Calculated properties

compound; space group; system; theory; remark; result; expt.
Cd-Au-Al compound CdAu2Al; Cm; -; DFT-HSE06; -; theoretical band gap 0.0 eV; -
NaCuSe (sodium copper selenide); Cmcm; at a pressure of 8 GPa; DFT-r2SCAN; -; "longest distance from Se to its first shell of neighbours 2.258 Å; change in volume -18.11 %"; -
Tl4O4ClFI2; Fmm2; -; vdW-DF2; -; "density of states within about 0.4 eV of the Fermi level 0.252 states/eV per atom; energy of mixing from Tl2O2ClI and Tl2O2FI in the Pmm2 structure 6.376 meV/atom"; -
T′-lanthanum cuprate; I4/mmm; biaxial ε∥ = +2%, (001) plane; DFT-r2SCAN; -; volume 15 Å³/atom; unstrained La2CuO4 (Cmce): volume 13.58 Å³/atom (diffraction)
cubic germanium monosulfide; Fm-3m; -; DFT-HSE06; -; formation energy -0.1 eV/atom; GeS (orthorhombic, Pnma): formation enthalpy -69 kJ/mol
LaGaSe2; Pm; -; DFT-r2SCAN; -; volume 25 Å³/atom; -
SnAs; P63/mmc; -; MACE-MPA-0 (machine-learned potential); -; volume 25 Å³/atom; -
CdCaPH; R-3m; -; rev-vdW-DF2; without LO-TO splitting; highest zone-center phonon frequency 1174 cm-1; -
B2NP; Pmn2_1; -; DFT-HSE06; -; theoretical smallest direct gap 1.669 eV; -
InGeTe2; R-3m; -; DFT-r2SCAN; -; volume 28 Å³/atom; -
Rb3PSe4; I-43m; on the lattice of Rb3SbSe4; GW (G0W0@PBE); -; theoretical smallest direct gap 3.827 eV; -
NbTaSi3C5; P3m1; -; HISS+SOC; -; volume 12 Å³/atom; -
CuGePTe; R3m; -; DFT-PBEsol; without LO-TO splitting; highest zone-center phonon frequency 350 cm-1; -
RhNiZn2; P4/mmm; -; DFT-HSE06; -; lowest optical phonon at the zone centre (negative if imaginary) 94.71 cm⁻¹; -
NbPd2; Immm; at 4 GPa; DFT-r2SCAN; without LO-TO splitting; highest zone-center phonon frequency 202 cm-1; -
InGa5Sb6 (indium gallium antimonide); P31m; -; LAK; -; theoretical band gap 0.4 eV; -
As4O2Se3S; P1; -; rVV10; -; mean electron effective mass 0.23 m_e; -
CuSc2CrO6 (copper scandium chromium oxide); C2/m; -; PBEsol+DMFT; -; "largest lasting moment of a d shell in the paramagnet 2.006 μB; largest instantaneous moment of a d shell 2.361 μB"; -
Ti-Ir-Ag compound Ti4IrAg; P4/mmm; at a pressure of 8 GPa; r²SCAN+SOC; -; volume 16 Å³/atom; -
ordered Cd0.75Mg0.25S0.5Se0.5; P3m1; -; DFT-PBEsol; -; theoretical smallest direct gap 1.039 eV; -
AgRb2Br3Cl; Amm2; -; DFT-r2SCAN; without LO-TO splitting; highest zone-center phonon frequency 238 cm-1; -
potassium bismuth sulfide (KBiS2); P-3m1; -; DFT (LDA); -; formation energy -0.9 eV/atom; -
Al2In2N3As; Pm; -; DFT-r2SCAN; -; formation energy -0.5 eV/atom; -
ordered FeAl1.5Ga0.5; C2; -; DFT-HSE06; -; volume 12 Å³/atom; -